* Ni2NbSn (Fm-3m): revPBE a 6.233 Å; vs experiment: a = 6.157 Å (experimental value quoted from Waki et al.)
* B2 ZrRu (Pm-3m): SCAN a 3.255 Å; vs experiment: a = 3.253 Å (diffraction)
* silver orthomolybdate (Fd-3m): r²SCAN0 a 9.300 Å; vs experiment: a = 9.26 Å (spinel)
* sillenite-type Bi12TiO20: r²SCANh a 10.195 Å; vs experiment: a = 10.176 Å (γ, bcc sillenite)
* KEuPSe4 (P21/m): DFT-PBEsol a 6.695 Å, lattice parameter b 6.817 Å, lattice parameter c 9.066 Å, unit cell parameter beta 108.05 degrees; vs experiment: a = 6.847, b = 6.952, c = 9.044 Å (crystal structure refinement, on the paper's own axes)
* 6H-B phase of Ba3NiSb2O9: r²SCAN0 a 5.766 Å, lattice parameter c 14.228 Å; vs experiment: a = 5.837, c = 14.392 Å (hexagonal elpasolite, X-ray diffraction)
* Nd3Te4 (I-43d): DFT-PBEsol a 9.384 Å; vs experiment: a = 9.43 Å (Th3P4 type)
* CaCu5-type lanthanum pentanickel: RPBE a 5.053 Å, lattice parameter c 4.023 Å; vs experiment: a = 5.015, c = 3.97 Å
* CaGeO3 perovskite (Pnma): SCAN a 5.289 Å, lattice parameter b 7.452 Å, lattice parameter c 5.260 Å; vs experiment: a = 5.269, b = 7.445, c = 5.261 Å (diffraction, on the paper's own axes)
* hafnium indium carbide MAX phase: BLYP a 3.374 Å, lattice parameter c 14.991 Å; vs experiment: a = 3.31 Å (powder, X-ray diffraction)
* K2Hg3Sn2S8 (Aea2): r²SCAN+rVV10 a 19.596 Å, lattice parameter b 9.959 Å, lattice parameter c 8.320 Å; vs experiment: a = 19.563, b = 9.853, c = 8.467 Å (single crystal, single-crystal X-ray diffraction, on the paper's own axes)
* yttrium manganate (P63cm): DFT (LDA) a 5.973 Å, lattice parameter c 11.336 Å; vs experiment: a = 6.147, c = 11.437 Å (hexagonal ferroelectric, single crystal, 300 K, single-crystal X-ray diffraction)
* palmierite-type barium orthovanadate: rVV10 a 5.822 Å, lattice parameter c 21.459 Å; vs experiment: a = 5.785, c = 21.317 Å (powder X-ray diffraction)
* Yb2CdS4 thiospinel: HSEsol a 11.011 Å; vs experiment: a = 11.04 Å (spinel)
* molybdenum oxide dichloride (C2/m): PBE+D3 a 12.909 Å, lattice parameter b 3.769 Å, lattice parameter c 6.507 Å, unit cell parameter beta 105.53 degrees; vs experiment: a = 12.721, b = 3.755, c = 6.524 Å (monoclinic NbOCl2-type layered, on the paper's own axes)
* ilmenite FeTiO3 (R-3): MS2 a 5.011 Å, lattice parameter c 13.114 Å; vs experiment: a = 5.09, c = 14.07 Å (ilmenite)